Calculated properties

[r²SCAN] Ru2CoCu (space group P-6m2), (11-20) surface, 7.8 Å film: D(E) averaged from about 0.2 eV below to about 0.2 eV above E_F = 1.057 states/eV per atom, spin polarization near the Fermi level = -0.16 %, maximum local spin moment = 2.041 μ_B
[GGA-PBEsol] Al₃ZnNi₄ (110) surface (space group P4/mmm), thickness t = 6.1 Å: surface energy σ = 1.77 J m⁻²
[r²SCAN] TaIrSi (space group Pnma): volume = 14.7 Å3/atom; vs measured: volume = 14.64 Å³/atom (diffraction)
[PET-OMat-S (machine-learned potential)] ordered CdS₀.₂Te₀.₆Se₀.₂ (space group Pm): compression modulus = 39 GPa
[HSE] RhRu₄ (0001) surface (space group P3̄m1), thickness t = 21.3 Å: theoretical energy gap = 0.00 eV
[HSE] Ga₂Mg₃Si₃N₈ (space group P4̄), Ga-site Al (Al_Ga) (site 1 of 2), 1 out of 4 (remark: doubtful: it includes the strain energy of another functional's geometry): substitutional energy = -1.97 eV
[r²SCAN-L] ZnAgHf, slab cut parallel to the (100) plane, roughly 8 angstroms thick, using the ordered phase's crystallographic axes, outermost silver atoms replaced by gold: work function = 3.96 eV
[HSE06+D3(BJ)] ordered HfSSe₀.₂₅Te₀.₇₅ (space group P3m1), Hf-site La (La_Hf) (next to 3 S and 3 Se), 1 out of 12: D(E) averaged from about 0.4 eV below to about 0.4 eV above E_F = 0.132 states/eV per atom
[PET-OMat-S (machine-learned potential)] YMn2Ge2 (space group I4/mmm): ΔH_f = -0.51 eV/atom
[r²SCAN] LaPt2Ge (space group Cmcm): ΔH_f = -1.09 eV/atom
[GGA-PBEsol] Co5Al6 (space group Immm): volume = 12.1 Å3/atom
[GGA-PBEsol] Rb2LiCrBr6 (space group P-3m1), (10-10) surface, 12.6 Å film: maximum local spin moment = 2.857 μ_B